## LiO [Pnma], (001) surface, 12.3 Å film
HSE06 results
calculated band gap: 4.0 eV
experimental value: bulk LiO (P63/mmc): optical gap 3.0 eV (powder, 295 K, UV/Vis diffuse reflectance)

## Al$_{2}$As$_{2}$InN, (11-20) surface slab, ~8 Å thick, indexed on the ordered crystal's axes, outermost As replaced by Sb
HSE06 results
calculated band gap: 1.7 eV